First-principles data

Task: estimate the MACE-MPA-0 (machine-learned potential) result for MoNi7 (space group Fm-3m).
Answer: compression modulus 221 GPa

Task: estimate the PBEsol result for L12 HfIr3.
Answer: compression modulus 307 GPa
Measurements on it find a bulk modulus of 279 GPa (powder, high-pressure X-ray diffraction).